Calculated properties

## rhombohedral K2O6BrCl (R3m, #160), +2.4% [1-100] uniaxial strain
HSEsol results
calculated E_gap: 5.83 eV

## rock-salt CsCl, ε_biax = +2% in the (001) plane
GLLB-SC results
calculated E_gap: 9.23 eV
experiment: unstrained CsCl (Pm-3m): band gap = 8.3 eV

## rhombohedral ScAlO3 (R32, #155), -1% [0001] uniaxial strain
vdW-DF results
calculated E_gap: 4.42 eV

## tetragonal PbBiInTe4 (I-4m2, #119)
PBEsol results
calculated E_gap: 0.00 eV

## cubic ordered AlSb0.75P0.25 (P-43m, #215), P-42m-ordered
PBE results
calculated E_gap: 0.81 eV

## HfO2 (P42/nmc), -0.8% uniaxial strain along [100]
GW (G0W0 from PBE) results
calculated E_gap: 6.13 eV
experiment: unstrained HfO2 (amorphous): band gap = 5.7 eV (electron energy loss spectroscopy)

## tetragonal BaZrO2Se (P4/mmm, #123), under 5 GPa
HSE06@PBE results
calculated E_gap: 2.85 eV

## Mg4CdZnAs4 (Pm)
r2SCAN results
calculated E_gap: 1.02 eV

## Bh CoPt (P-6m2, #187), under 6 GPa
vdW-DF-C09 results
calculated E_gap: 0.00 eV
experiment: CoPt (phase not stated) at ambient pressure: band gap = 0 eV (metallic, no gap)

## T2-phase NaNbO3, ε_biax = +1% in the (100) plane
HSE06@PBE results
calculated E_gap: 3.53 eV
experiment: unstrained NaNbO3 (perovskite, Pbcm): band gap = 3.3 eV

## LaSc2S4I (P4/mmm), -3% uniaxial strain along [100], other dimensions held
HSE03 results
calculated E_gap: 1.28 eV

## Zr2AlC MAX phase (P63/mmc), +1% uniaxial strain along [0001]
LAK results
calculated E_gap: 0.00 eV

## tetragonal ordered Cd0.2Zn0.8Se (I-4m2, #119), +1.5% [110]/[001] shear strain
PBEsol results
calculated E_gap: 0.98 eV
experiment: Cd0.2Zn0.8Se (alloy, zincblende, F-43m): band gap = 2.37 eV (film, 300 K, spectroscopic ellipsometry)

## 4H-ZnS (P63mc, #186), ε_biax = -0.8% in the (0001) plane
PBEsol results
calculated E_gap: 2.13 eV
experiment: unstrained ZnS (4H, P63mc): band gap = 3.85 eV

## PtSe2, sheet, +1.5% biaxial strain in its plane
PBEsol results
calculated E_gap: 1.28 eV

## tetragonal Ce3HfO8 (P4/mmm, #123), under 4.5 GPa
LAK results
calculated E_gap: 2.24 eV

## tetragonal ordered W0.5Mo0.5O3 (P4mm, #99), ε_biax = +2.4% in the (001) plane
PBE results
calculated E_gap: 0.15 eV

## OsRu3Sb8 (C2/m)
HSEsol results
calculated E_gap: 0.62 eV

## monoclinic ordered Ga0.75Al0.25As (Cm, #8)
HSE06@PBE results
calculated E_gap: 1.51 eV
experiment: Ga0.75Al0.25As (alloy, F-43m): band gap = 1.81 eV (film, 300 K, direct, reflectivity)

## hexagonal Sn3N4 (P63/m, #176), under 20 GPa
PBEsol results
calculated E_gap: 0.75 eV
experiment: Sn3N4 (γ, spinel, Fd-3m) at ambient pressure: band gap = 1.55 eV

## beta-SrSi2, ε_biax = -1.5% in the (110) plane
RPBE results
calculated E_gap: 0.00 eV
experiment: unstrained SrSi2 (P4332): band gap = 0.04 eV (polycrystal, electrical transport)

## monoclinic Cd2Zr2P3Cl3 (C2/m, #12)
PBE+D3(BJ) results
calculated E_gap: 0.80 eV

## tetragonal NbNi9Al2 (P4/mmm, #123), under uniaxial strain of +1.5% in the [100] direction, other dimensions fixed
optB88-vdW results
calculated E_gap: 0.00 eV

## orthorhombic NbTi3Si2Ge2 (Pmmm, #47), +0.75% [001] uniaxial strain
LDA results
calculated E_gap: 0.00 eV